## Cr2CoGa (space group Fm-3m)
optB86b-vdW results
cell volume per atom: 12 Å³ per atom

## indium niobate (InNbO4) (space group Cmmm)
GGA-PBE results
cell volume per atom: 13 Å³ per atom
measured: InNbO4 (P2/c): volume 11.96 Å³/atom (diffraction)

## TaWSe4 (space group P-6m2), -1.5% uniaxial strain along [11-20]
PBE+D3(BJ) results
cell volume per atom: 20 Å³ per atom

## HgFeAl4Se8 (space group F-43m)
GGA-PBEsol results
cell volume per atom: 22 Å³ per atom

## TiSi3O8 (space group R-3m), ordered R3m structure with 12% unlike-atom pairs
GGA-PBEsol results
cell volume per atom: 19 Å³ per atom

## AuGaS2 (space group P3m1)
MACE-MPA-0 (machine-learned potential) results
cell volume per atom: 23 Å³ per atom

## SnCdS2 (space group R-3m)
MACE-MPA-0 (machine-learned potential) results
cell volume per atom: 23 Å³ per atom

## Sn3Ge3Si2 (space group P3m1)
SevenNet-0 (machine-learned potential) results
cell volume per atom: 27 Å³ per atom